Crystal, Space group, Case, Method, Theoretical minimum direct energy gap [eV], lab value
rhombohedral Bi2Se3, R-3m, "sheet, 2 layers", LDA, 0.490, "Bi2Se3 (tetradymite-type layered, R-3m): optical gap 0.63 eV (few layers, film, 3 layers, optical absorption)"